BLYP run on cesium calcium tribromide [P63/mmc] (remark: doubtful: it includes the strain energy of another functional's geometry) finished: formation energy = -2.27 eV/atom
optB88-vdW run on ordered W0.25Mo0.75 [P4/mmm] finished: formation energy = 0.00 eV/atom
AM05 run on LiAgF [C2/m], 2 + 2 superlattice finished: formation energy = -1.58 eV/atom
PET-MAD-S 1.6 (machine-learned potential) run on Na2Mg2SbAs [Pmma], superlattice with 1/1 periodicity finished: formation energy = -0.72 eV/atom
PET-OMAD-S (machine-learned potential) run on Ag3Au3InSn [P-6m2], superlattice with 1/1 periodicity finished: formation energy = -0.08 eV/atom
DFT (r2SCAN) run on K2PtS2 [Immm] (remark: doubtful: it includes the strain energy of another functional's geometry) finished: formation energy = -1.11 eV/atom
DFT-PBEsol run on Ti2Cr2CN3 [Cmm2], 2 + 2 superlattice finished: formation energy = -1.05 eV/atom
DFT-PBE run on L10 PtFe finished: formation energy = -0.23 eV/atom [observed: formation enthalpy = -45.9 kJ/mol (give or take 0.02)]
DFT (r2SCAN) run on Ti2CuRuNi2Al2 [P4mm], superlattice with 1/1 periodicity (remark: doubtful: it includes the strain energy of another functional's geometry) finished: formation energy = -0.53 eV/atom
PBE+D3(BJ) run on WS2, sheet finished: formation energy = -0.85 eV/atom
PET-MAD-S 1.6 (machine-learned potential) run on PtSeTe, sheet (remark: doubtful: it includes the strain energy of another functional's geometry) finished: formation energy = -0.39 eV/atom
DFT-PBE run on V4Ga2PN [P-3m1], superlattice with 1/1 periodicity finished: formation energy = -0.53 eV/atom
DFT (r2SCAN) run on Ta2W2CN [P2/m] finished: formation energy = -0.43 eV/atom
rev-vdW-DF2 run on B2CTe, freestanding sheet finished: formation energy = 0.85 eV/atom
DFT (LDA) run on CoCuAs2P2 [P-1], superlattice with 2/2 periodicity finished: formation energy = -0.18 eV/atom
DFT-PBEsol run on InGa2AlO6 [R3] finished: formation energy = -2.09 eV/atom
DFT-PBEsol run on ZrTi2VSi2Ge2 [Pmmm], superlattice with 2/2 periodicity finished: formation energy = -0.48 eV/atom
DFT-PBEsol run on Zr2S2TeSe [P3m1] (remark: doubtful: it includes the strain energy of another functional's geometry) finished: formation energy = -1.35 eV/atom
WC run on CaAlIn [Imma], superlattice with 1/1 periodicity (remark: doubtful: it includes the strain energy of another functional's geometry) finished: formation energy = -0.36 eV/atom
DFT (LDA) run on TaTiRu2Rh2Co2 [Pmmm], superlattice with 1/1 periodicity (remark: doubtful: it includes the strain energy of another functional's geometry) finished: formation energy = -0.36 eV/atom
WC run on Ti4Ag2LiCu [P4mm], 1 + 1 superlattice (remark: doubtful: it includes the strain energy of another functional's geometry) finished: formation energy = -0.04 eV/atom
DFT (LDA) run on HfVAl2Sb2 [F222] finished: formation energy = -0.16 eV/atom
r²SCAN+D4 run on ordered InSe0.5S0.5, freestanding sheet (remark: doubtful: it includes the strain energy of another functional's geometry) finished: formation energy = -0.65 eV/atom
DFT (LDA) run on AuCu3-type ThSn3 [Pm-3m] (remark: doubtful: it includes the strain energy of another functional's geometry) finished: formation energy = -0.51 eV/atom